Simulation summary

## MnPdNi intermetallic (C2/m, monoclinic), under an applied pressure of 2.5 GPa
r²SCAN results
total magnetic moment per atom: 1.64 μB/atom

## copper gallium bismuth antimonide Cu6Ga2BiSb (P-6m2, hexagonal)
WC results
calculated VBM–CBM gap: 0.00 eV

## lanthanum boride LaB6 (Pm-3m, cubic)
HISS results
V/N: 10.1 A^3/atom
measured: volume 10.26 Å³/atom (diffraction)

## FePt2Ni intermetallic (P4/mmm, tetragonal), sheared by +2.25% between the [110] and [001] axes
LDA results
total magnetic moment per atom: 1.11 μB/atom

## In3Ga2P2As3 (Cm, monoclinic)
MACE-MPA-0 (machine-learned potential) results
Debye characteristic temperature from elastic data: 266.7 K

## Sn3S5Te (P31m, trigonal)
LAK results
remark: doubtful
harmonic mean of the directional hole effective masses: 0.995 m₀

## GePbC (P-3m1, trigonal)
rev-vdW-DF2 results
V/N: 20.8 A^3/atom

## Pd2Ni3In3 intermetallic (P-62m, hexagonal)
MACE-MPA-0 (machine-learned potential) results
V/N: 16.6 A^3/atom

## Cd2SeTe (P3m1, trigonal)
r²SCAN results
enthalpy of formation: -0.64 eV per atom

## calcium nickel iodide Ca2NiI (P21/m, monoclinic)
GGA-PBEsol results
mean first-shell distance at the Ca site: 2.992 Å

## Hf3GeO (Cmcm, orthorhombic), ε_[100] = +2.4%, uniaxial
r²SCAN results
R(589 nm): 50.15 %
n at 589 nm: 3.116
n at 193 nm: 1.882
extinction coefficient k at 193 nm: 1.855

## AuCuBi2O2Se2 (P-4m2, tetragonal)
MACE-MPA-0 (machine-learned potential) results
remark: without LO-TO splitting
highest Γ-point phonon frequency: 384 cm^-1